PET-OMAD-S (machine-learned potential) gives ordered Mg0.5Hg0.5Te (space group Pmn21, no. 31) (uniaxial strain ε = -1.5% along [010]) an average volume per atom of 33.8 Å³/atom.
PET-OMat-S (machine-learned potential) predicts that Zr4CuAl (space group P4/mmm) has an average volume per atom of 20.2 Å³/atom.
MACE-MPA-0 (machine-learned potential) predicts that W2Mo2CrN5 (space group P3m1, no. 156) (at 10 GPa) has an average volume per atom of 9.5 Å³/atom.
SevenNet-l3i5 (machine-learned potential) gives Hf5C4O (space group R-3m, no. 166) an average volume per atom of 12.5 Å³/atom.
CHGNet 0.3.0 (machine-learned potential) gives Mn2Ru5RhGa4 (space group Cm, no. 8) ((010) biaxial strain, ε = +1%) (remark: not the ground state) an average volume per atom of 13.8 Å³/atom.
PBEsol gives Na6CrS4 (space group P63mc, no. 186) (spin polarization neglected) an average volume per atom of 21.5 Å³/atom.
PBEsol gives ordered Rb0.5Na2.5As (space group P3m1, no. 156) an average volume per atom of 28.2 Å³/atom.
r2SCAN+SOC gives PtPd2Au (space group P4/mmm, no. 123) ((001) biaxial strain, ε = +2%) an average volume per atom of 15.7 Å³/atom.
PBEsol gives W6Cu7 (space group R-3m, no. 166) (uniaxial strain ε = +2% along [1-100]) an average volume per atom of 13.1 Å³/atom.
r2SCAN+D4 gives C6H8I4Hg2N2 (space group P-1, no. 2) an average volume per atom of 18.0 Å³/atom.
PBEsol predicts that BaMn2NP (space group Cmcm, no. 63) (at 5 GPa) (remark: not the ground state) has an average volume per atom of 14.0 Å³/atom.
PBEsol gives ScPdSb2 (space group P4/nmm, no. 129) an average volume per atom of 20.8 Å³/atom.
PBEsol gives lithium bismuthate (LiBiO3) (space group R3c, no. 161) an average volume per atom of 11.6 Å³/atom.
optB88-vdW gives Sc2InS (space group R3m) an average volume per atom of 21.2 Å³/atom.
r2SCAN gives FeTl3 (space group P42/mnm) an average volume per atom of 25.0 Å³/atom.
r2SCAN predicts that Si24H56BiI9N4 (space group P-1, no. 2) has an average volume per atom of 19.6 Å³/atom.
LDA gives Al2MoO6 (space group P-31m) an average volume per atom of 9.1 Å³/atom.
PBEsol predicts that La2CuIrAs2O2 (space group P-4m2) (-1.5% biaxial strain in the (001) plane) has an average volume per atom of 17.5 Å³/atom.
r2SCAN predicts that Cu3Co4Ni5 (space group Pmm2, no. 25) has an average volume per atom of 10.9 Å³/atom.
MACE-MPA-0+D3(BJ) (machine-learned potential) gives Ga2TeS (space group P-3m1) an average volume per atom of 25.8 Å³/atom.
SevenNet-l3i5 (machine-learned potential) predicts that Zr2Ti2Fe2As3 (space group Imm2, no. 44) (remark: doubtful: it relaxed to a cell whose proportions differ from the given one's by over 8%) has an average volume per atom of 15.8 Å³/atom.
HSE06 gives LuZrBi (space group P4/nmm, no. 129) an average volume per atom of 25.7 Å³/atom.
PBEsol predicts that Cr2Fe (space group Fmmm) has an average volume per atom of 11.0 Å³/atom.
HSE06+D3 gives C12H12N2Te2 (space group P-1, no. 2) (at 2 GPa) an average volume per atom of 10.2 Å³/atom. In experiments on C12H12N2Te2 (P-1) at ambient pressure, the volume is 11.63 Å³/atom (93 K, diffraction).
vdW-DF-C09 predicts that L12 Pd3Sn ((001) biaxial strain, ε = -3%) has an average volume per atom of 15.5 Å³/atom. In the lab, unstrained Pd3Sn (Pm-3m) shows a volume of 15.71 Å³/atom (diffraction).
HSE06 gives Hf3Ni4 (space group I4/mmm, no. 139) an average volume per atom of 15.4 Å³/atom.
r2SCAN+D3(BJ) predicts that SiH3BrClF (space group Pnma, no. 62) has an average volume per atom of 18.3 Å³/atom.
MACE-MPA-0 (machine-learned potential) gives Cd4SnSiO8 (space group P2/m, no. 10) (at 3 GPa) an average volume per atom of 12.1 Å³/atom.
PBEsol gives Rb2AgBiBr6 (space group Fm-3m) (-1% uniaxial strain along [111]) an average volume per atom of 34.6 Å³/atom.
r2SCAN gives ZnCdHg4S2Se4 (space group Cm) (+4.5% biaxial strain in the (100) plane) an average volume per atom of 28.1 Å³/atom.
PET-OMat-S (machine-learned potential) gives AuInGeSe2S2 (space group C2) an average volume per atom of 25.6 Å³/atom.
r2SCAN+D3(BJ) predicts that AsSeBr (space group P63mc, no. 186) has an average volume per atom of 25.7 Å³/atom.